- antifluorite Mg2Sn [No. 225], (111) surface plane, 3.9 Å thick film: r2SCAN surface energy σ 0.6 J m⁻²
- Zr2CO [No. 166], (10-10) surface plane, 5.7 Å thick film: LDA electron work function 4.1 eV
- SnHfO3, free-standing 2D crystal: r2SCAN ionization energy 5.8 eV
- NaLi2Sb [No. 186]: WC (remark: doubtful: it includes the strain energy of another functional's geometry) mixing energy relative to Na3Sb and Li3Sb in the P63/mmc structure 26.90 meV atom⁻¹
- Sn2Ge6S3Se5, sheet: PBEsol effective mass of electrons 0.24 mₑ
- SnGe3 [No. 156], P(Ge) (site 3 of 9), sublattice concentration 1/27: PBEsol lattice parameter a 4.153 Å, lattice parameter c 20.58 Å, mean dopant–neighbour distance over the 4 closest atoms 2.456 Å, lattice volume change on a per-atom basis -0.228 %
- CoPtNi [No. 44], (010) surface plane, 5.4 Å thick film: PBE maximum local spin moment 2.037 Bohr magnetons
- Mg4ZnO5 [No. 12], (100) surface plane, 12.9 Å thick film: PBEsol surface energy σ 3.1 J m⁻²
- TaNbN2 [No. 187], (11-20) surface plane, 5.9 Å thick film: PBE near-Fermi-level density of states (DOS, window half-width ≈ 0.2 eV) 0.540 states/eV per atom
- ZnO [F-43m], (110) surface, 6.4 Å film: LDA ionization energy 6.3 eV [observed: ZnO (P63mc): ionisation energy = 7.7 eV (hole-blocking layer, quoted as HOMO level)]
- NbC [F-43m]: PBE calculated band gap Eg 0.0 eV [observed: NbC (phase not stated): band gap = 0 eV (a metal, no gap)]
- HfO2 [Pca21], (100) surface, 5.2 Å film: AM05 ionization energy 7.2 eV
- ilmenite CdSnO3 [R-3], (0001) surface, 5.0 Å film: PBEsol surface energy σ 0.6 J m⁻²
- HfVO4 [No. 109], (110) surface plane, 4.7 Å thick film: PBE mean NN distance 1.841 Å, height difference between the highest and lowest nuclei in the film 4.309 Å, minimum distance between any two atoms 1.773 Å
- W3Se5S, free-standing 2D crystal: optB88-vdW (remark: doubtful) ionization energy 5.4 eV
- Li3Ga2AlS3O3 [No. 1]: PBEsol cell volume per atom 13 Å³/atom
- AlSnN2Br [No. 119], (100) surface plane, 3.7 Å thick film: PBEsol electron work function 5.0 eV
- FeNi6 [No. 12], (100) surface plane, 4.1 Å thick film: PBEsol (remark: doubtful: it includes the strain energy of another functional's geometry) surface energy σ 2.6 J m⁻²
- MoAs2 [No. 12], (100) surface plane, 11.9 Å thick film: PBE (remark: doubtful: it includes the strain energy of another functional's geometry) surface energy σ 1.1 J m⁻²
- TiPt7Si8 [No. 6], V(Si)^0 (site 2 of 8), 32-atom supercell: r2SCAN mean outward relaxation of the nearest neighbours around the defect 0.008 Å, maximum atomic displacement in the host lattice 0.144 Å
- InGaSe2 [P-3m1]: LDA min. optical phonon freq. at Γ (imag. as negative) 13.13 cm-1
- rhombohedral SbI3 [R-3]: HSE06 calculated maximum gap around the Fermi energy 2.712 eV, calculated energy separation between the highest filled and lowest empty states 2.712 eV [observed: band gap = 2.2 eV]
- TiNbAl6 [No. 65]: PBE (remark: doubtful: it includes the strain energy of another functional's geometry) mixing energy relative to NbAl3 and TiAl3 in the I4/mmm structure 1.064 meV atom⁻¹
- Mg2CdZnO4 [No. 99]: PBEsol lattice parameter a 3.105 Å, lattice parameter c 8.791 Å, D_calc 5.689 g/cm³, mean NN distance 2.096 Å, minimum distance between any two atoms 2.033 Å
- KNb4O5F [No. 123], B(O) (4-fold site), x_B = 20%: WC near-Fermi-level density of states (DOS, window half-width ≈ 0.4 eV) 0.421 states/eV per atom
- SnGeO4 [No. 31], V(O)^0 (next to 3 Ge), 24-atom supercell: PBE mean outward relaxation of the nearest neighbours around the defect 0.013 Å, maximum atomic displacement in the host lattice 0.136 Å
- rhombohedral YOF [R-3m], (0001) surface, 18.8 Å film: HSE06@PBE electron affinity χ 1.2 eV
- Janus SnSSe [P3m1], sheet, 1 layer: HSE06@PBE calculated band gap Eg 1.6 eV [observed: SnSSe (alloy, P-3m1): band gap = 1.59 eV (nanostructure, diffuse reflectance)]
- Cu2NiSn [No. 59], (100) surface plane, 8.6 Å thick film: MACE-MPA-0 (machine-learned potential) surface energy σ 0.9 J m⁻²
- 3R-NbS2, free-standing 2D crystal, 4 monolayers: r²SCAN+D3(BJ) near-Fermi-level density of states (DOS, window half-width ≈ 0.2 eV) 0.916 states/eV per atom
- Si2CGe [R3m], neutral C vacancy, 28-atom cell: GFN1-xTB (tight binding) near-Fermi-level density of states (DOS, window half-width ≈ 0.4 eV) 0.257 states/eV per atom
- InScAl2O6 [No. 14]: PBE minimum distance between any two atoms 1.777 Å